TPSS run on α-Zr finished: average volume per atom = 23.0 Å3/atom [measured: volume 23.28 Å³/atom (diffraction)]
DFT (r2SCAN) run on hcp Ag (P63/mmc) (remark: doubtful: the k-mesh, or the interpolation on it, may be too coarse) finished: unit-cell parameter a = 2.886 Å, unit-cell parameter c = 4.796 Å [measured: a = 2.93, c = 4.79 Å (diffraction)]